DFT results

When TaNO (P21/c) is measured, the band gap is 2.4 eV (powder, diffuse reflectance). DFT-LDA gives beta-TaNO (P21/c) a theoretical largest energy gap near the Fermi level of 1.824 eV and a theoretical HOMO-LUMO energy gap ΔEHL of 1.824 eV.
HSE predicts that S replacing Br (SBr) in KSrBrI2 (Cmcm) (25% S) has a theoretical largest energy gap near the Fermi level of 2.967 eV, a theoretical HOMO-LUMO energy gap ΔEHL of 1.777 eV and a total magnetization of the cell of 1 Bohr magnetons.
HSE gives a neutral Ge vacancy (VGe) (site 1 of 2) in SnGe3Se8 (C2) (36-atom cell) a theoretical largest energy gap near the Fermi level of 1.520 eV and a theoretical HOMO-LUMO energy gap ΔEHL of 1.520 eV.
DD-r2SCANH predicts that Mg2C (Fm-3m) has a theoretical largest energy gap near the Fermi level of 1.714 eV and a theoretical HOMO-LUMO energy gap ΔEHL of 1.714 eV.
HSE predicts that Co replacing Cu (CoCu) in Be2CuGaSe4 (I-42m) (1 in 4) (remark: doubtful) has a theoretical largest energy gap near the Fermi level of 1.338 eV.
B3LYP predicts that Se replacing F (SeF) (3-fold site) in KH4F5 (I41/a) (1 in 20) has a theoretical largest energy gap near the Fermi level of 3.659 eV, a theoretical HOMO-LUMO energy gap ΔEHL of 2.139 eV and a total magnetization of the cell of 1 Bohr magnetons.
Measurements on PbSe0.5Te0.5 (alloy, Fm-3m) find a band gap of 0.3 eV (300 K, optical gap). revM11 predicts that Pb2SeTe (R3m) has a theoretical largest energy gap near the Fermi level of 5.229 eV and a theoretical HOMO-LUMO energy gap ΔEHL of 5.229 eV.
GGA-PBEsol predicts that a neutral Nb interstitial (Nb(i)) in ScAlNb2O8 (Cm) (36-atom cell) (remark: doubtful: the moment doesn't fit the electron count, so bands are partly filled on this k-mesh) has a theoretical largest energy gap near the Fermi level of 2.748 eV and a theoretical HOMO-LUMO energy gap ΔEHL of 0.000 eV.
DD-PBE0 gives Al replacing Ge (AlGe) in Cs2GeF2Cl4 (I4/mmm) (1 in 4) (remark: doubtful: the k-mesh, or the interpolation on it, may be too coarse) a theoretical largest energy gap near the Fermi level of 4.845 eV.
PBEsol+D3 predicts that CsRbIn2O2 (Cm) has a theoretical largest energy gap near the Fermi level of 0.702 eV and a theoretical HOMO-LUMO energy gap ΔEHL of 0.702 eV.
r2SCAN0 gives a neutral Ta vacancy (VTa) in K3TaSeTe3 (R3m) (32-atom cell) a theoretical largest energy gap near the Fermi level of 1.838 eV, a theoretical HOMO-LUMO energy gap ΔEHL of 1.838 eV, a total magnetization of the cell of 1 Bohr magnetons and a highest spin magnetic moment among all atomic sites of 0.149 Bohr magnetons.
In the lab, LiBr (Fm-3m) shows a band gap of 7.6 eV. r²SCAN predicts that lithium bromide (P42/mnm) has a theoretical largest energy gap near the Fermi level of 5.656 eV and a theoretical HOMO-LUMO energy gap ΔEHL of 5.656 eV.
r²SCAN predicts that neutral antisite Na on the Li sublattice (NaLi) in NaLiPo (P4/nmm) (24-atom cell) has a theoretical largest energy gap near the Fermi level of 1.795 eV and a theoretical HOMO-LUMO energy gap ΔEHL of 1.795 eV.
BEEF-vdW predicts that a neutral Hg vacancy (VHg) (site 1 of 3) in CdHg3Zn4S8 (P3m1) (48-atom cell) has a theoretical largest energy gap near the Fermi level of 0.662 eV and a theoretical HOMO-LUMO energy gap ΔEHL of 0.000 eV.
HSE predicts that B6P3AsSb2 (Cm) has a theoretical largest energy gap near the Fermi level of 1.212 eV and a theoretical HOMO-LUMO energy gap ΔEHL of 1.212 eV.
HSE predicts that Al replacing Zn (AlZn) (site 3 of 4) in Cd3Zn4SSe6 (Cm) (1 in 12) has a theoretical largest energy gap near the Fermi level of 1.769 eV and a theoretical HOMO-LUMO energy gap ΔEHL of 0.000 eV.
vdW-DF-cx gives a neutral O vacancy (VO) (site 1 of 2) in YGe2TaO8 (I-4) (24-atom cell) a theoretical largest energy gap near the Fermi level of 2.233 eV and a theoretical HOMO-LUMO energy gap ΔEHL of 2.233 eV.
When undoped Mg3N2 (Ia-3) is measured, the band gap is 2.8 eV. RS-DDH predicts that F replacing N (FN) (site 1 of 2) in anti-bixbyite magnesium nitride (1 in 16) has a theoretical largest energy gap near the Fermi level of 1.886 eV and a theoretical HOMO-LUMO energy gap ΔEHL of 1.886 eV.
HSE predicts that Br replacing S (BrS) in Ag2Al2STe3 (C2) (1 in 4) has a theoretical largest energy gap near the Fermi level of 1.816 eV and a theoretical HOMO-LUMO energy gap ΔEHL of 0.000 eV.
Measurements on undoped NiMoO4 (P2/c) find a band gap of 1.7 eV (polycrystal, 295 K, optical reflectance edge). GGA-PBEsol predicts that Mn replacing Ni (MnNi) in wolframite-type nickel molybdate (1 in 4) (remark: not the ground state; doubtful: the moment doesn't fit the electron count, so bands are partly filled on this k-mesh) has a theoretical largest energy gap near the Fermi level of 0.203 eV and a theoretical HOMO-LUMO energy gap ΔEHL of 0.000 eV.
DFT-LDA predicts that Bi replacing Te (Bi(Te)) in Cu3VSe2Te2 (Cmm2) (1 in 8) has a theoretical largest energy gap near the Fermi level of 0.353 eV and a theoretical HOMO-LUMO energy gap ΔEHL of 0.000 eV.
In the lab, undoped Pb3O4 (P42/mbc) shows a band gap of 2.1 eV (diffuse reflectance spectroscopy). HSE gives Br replacing Pb (BrPb) (site 2 of 2) in red lead (Pbam) (1 in 12) a theoretical largest energy gap near the Fermi level of 0.737 eV, a theoretical HOMO-LUMO energy gap ΔEHL of 0.550 eV, a total magnetization of the cell of 1 Bohr magnetons and a highest spin magnetic moment among all atomic sites of 0.207 Bohr magnetons.
Experiment gives undoped Ba3V2O8 (rhombohedral, R-3m) an optical gap of 4.0 eV (fundamental absorption boundary, optical absorption). r2SCAN+rVV10 gives Pt substituting for V in Ba3V2O8 (R-3m) (1 in 4) a theoretical largest energy gap near the Fermi level of 0.936 eV and a theoretical HOMO-LUMO energy gap ΔEHL of 0.936 eV.
HSE predicts that a neutral La vacancy (VLa) in BaLaNO (Pmc21) (32-atom cell) (remark: doubtful: the run may have ended in a false, metastable or unconverged electronic or spin state) has a theoretical largest energy gap near the Fermi level of 0.698 eV and a theoretical HOMO-LUMO energy gap ΔEHL of 0.000 eV.